Computed values

* Heusler FeCo2Si: AM05 Co spin moment 1.28 μ_B, Fe spin moment 2.66 μ_B [expt.: ordered moment = 1.2 μB (L2_1 full Heusler, for Co, 300 K, XMCD at L2), ordered moment = 2.6 μB (L2_1 full Heusler, for Fe, 300 K, XMCD at L2)]
* zinc-blende BAs: BEEF-vdW B0 128 GPa [expt.: bulk modulus = 148 GPa (cubic)]